Simulation summary

Calculations on Li3Zr16Zn29 in No. 155 with r²SCAN yield a mean energy for a set of vacant lattice sites of 1.72 eV.
With a fit to the RPA's screening (on r2SCAN's bands), we obtain for behierite (TaBO4) a screening wavenumber of 1.51 Å⁻¹.
With r²SCAN, we obtain for PoO2 in No. 225 a heat of formation of -1.0 eV per atom. Experimentally, it has a formation enthalpy of -60 kcal/mol (298 K).
With r2SCAN, harmonic, we obtain for CsBaBi2Nb3O12 in No. 155 a lowest Γ-point optical phonon frequency (r2SCAN, negative if imaginary) of 50 cm⁻¹, a highest q = 0 phonon frequency from the analytic part of the r2SCAN dynamical matrix of 865 cm⁻¹, a r2SCAN frequency of the softest cell-doubling mode (imaginary shown as negative) of 19 cm⁻¹, a softest unstable phonon frequency calculated with the r2SCAN functional (negative, or 0 if there is none) of 0 cm⁻¹, a maximum phonon frequency (r2SCAN) of 876 cm⁻¹ and an average phonon frequency ⟨ω⟩ calculated with r2SCAN of 317 cm⁻¹.
With HSE, we obtain for Si4P2S5 in No. 132 a calculated minimum direct band gap of 3.60 eV, a theoretical density of 1.30 g/cm^3 and a decomposition energy ΔEd (compound minus competing phases) of 16 meV/atom.
With the study of a defect (r2SCAN, against HSE06's band edges), we obtain for a N atom occupying an O lattice site (N_O) in KTl7U2O10 in No. 1 an E_form (mid-gap Fermi level, growth conditions favoring the defect) of 3.18 eV.
With the study of a defect in HSE06 (with r2SCAN's lattice and size correction), we obtain for a P-site vacancy (V_P) in BaSrSi2P4 in No. 82 an EC − ED (HSE06) of 1.29 eV, a HSE06 defect acceptor level above the VBM of 0.61 eV and a HSE06 trap depth of the deepest defect level, relative to the nearest band edge of 0.61 eV.
With GGA-PBEsol, we obtain for SrZr4N5 in C2/m a heat of formation of -1.7 eV per atom.
Calculations on SrTm2O4 in No. 63 with derived from the study of a defect (r2SCAN, against HSE06's band edges), and from the study of self-trapping (r2SCAN, with the carrier's self-interaction removed) yield a ΔE for replacing h⁺ with H⁺ of -1.53 eV.
Calculations on ordered Hg0.3Cd0.7F2 in No. 12 with r2SCAN+rVV10 yield a heat of formation of -2.3 eV per atom.
Calculations on Mg15PtTi16O48 in No. 1 with r²SCAN yield a compression modulus of 172 GPa.
With r2SCANh, we obtain for BaRuO3 in No. 31 a magnetic moment per atom of 0.0 μB/atom. When BaRuO3 (3C cubic perovskite, Pm-3m) is measured, the saturation moment per atom is 0.16 μB.
With r2SCAN+U+rVV10, we obtain for Co3Mn4O14 in No. 5 a max. atomic moment of 2.67 Bohr magnetons, a saturation magnetization of 0.00 T and an energy of the lowest non-ferromagnetic order relative to the ferromagnetic state of -2 meV per magnetic atom.
With r²SCAN, we obtain for K2NaSbO4 in No. 13 a theoretical density of 4.12 g/cm^3, a decomposition energy ΔEd (compound minus competing phases) of 24 meV/atom and an atomisation energy per atom of 3.83 eV per atom.
Calculations on a (001)-oriented V2W3O14 surface in No. 1 with r2SCAN+rVV10 yield a semilocal IP of 9.05 eV and a depth of the conduction band minimum below the vacuum level in semilocal DFT of 7.02 eV.
With a learned potential (on structures that it relaxed and DFT didn't), we obtain for Y2V2O7 in No. 227 (ion: O, by: vacancy, directions: 3) a 3D percolation barrier for oxygen vacancy hopping, computed with a machine-learning force field (MLFF) of 0.22 eV.
Calculations on Sn3O2F2 in Fdd2 with r2SCAN+rVV10 yield a theoretical density of 5.30 g/cm^3, a decomposition energy ΔEd (compound minus competing phases) of 72 meV/atom and an atomisation energy per atom of 4.37 eV per atom.
Calculations on Gd8MnGa7O24 in No. 14 with r²SCAN yield a volume of 11 Å³/atom.
Calculations on In4N3 in No. 115 with r2SCAN+rVV10 yield a theoretical density of 6.98 g/cm^3, a decomposition energy ΔEd (compound minus competing phases) of 53 meV/atom, an atomisation energy per atom of 3.64 eV per atom and a density of states at the Fermi level of 0.08 per eV per atom.
With r²SCAN, we obtain for Hg2Cd5Zn2Te3Se6 in P1 (temperature: 300, carriers: electrons, doping: 19) a second-best-axis μn at 300 K computed with AMSET of 670 cm²/(V s), a fraction of electron scattering due to polar phonons in the pure crystal at 300 K of 98 %, a polar optical phonon scattering rate of electrons in the pure crystal at 300 K of 31.3 per ps, an electron mobility at n = 10¹⁹ cm⁻³ and 300 K (AMSET) of 702 cm²/(V s), an electrical conductivity at an electron concentration of 10¹⁹ cm⁻³ and 300 K (AMSET) of 1125 S/cm and an n-type PF_max at 300 K (AMSET, best axis) of 5.3 μW/(cm K²).
Calculations on La4AsN3 in No. 59 with r²SCAN yield a heat of formation of -1.5 eV per atom.
With HSE, we obtain for ScRhO3 in No. 148 a magnetic moment per atom of 0.0 μB/atom.
With r²SCAN, we obtain for the (10-14) surface of Ti3Ir2AlB4 in P63/mmc a surface energy of 2.6 J m⁻².
With r2SCAN+rVV10, against HSE06's band edges, we obtain for an interstitial H atom (H_i) in SiS in No. 63 a depth of the donor charge transition level from the CBM of 0.42 eV, an acceptor level above the VBM of 0.33 eV, a depth ΔE of the deepest defect level from the closer of Ec and Ev of 0.33 eV and a formation energy of H_i⁺ at the VBM of 1.48 eV.